formula  space group  system  method  remark  highest-frequency Γ mode without LO–TO splitting [1/cm]  experiment
Bi4SeTe5  R-3m  [1-100] axis strained by +1.6%, remaining dimensions unchanged  rVV10  without LO-TO splitting  137  -
BN  F-43m  -  r2SCAN  without LO-TO splitting  1043  highest zone-centre phonon = 1056 cm⁻¹ (zinc blende (cubic), Raman scattering)
ScCu4ZnAl2  P4/mmm  -  PBEsol  without LO-TO splitting  320  -
beta-MoSi2  P6222  -  PBEsol  without LO-TO splitting  417  MoSi2 (I4/mmm): highest zone-centre phonon = 440 cm⁻¹ (Raman scattering)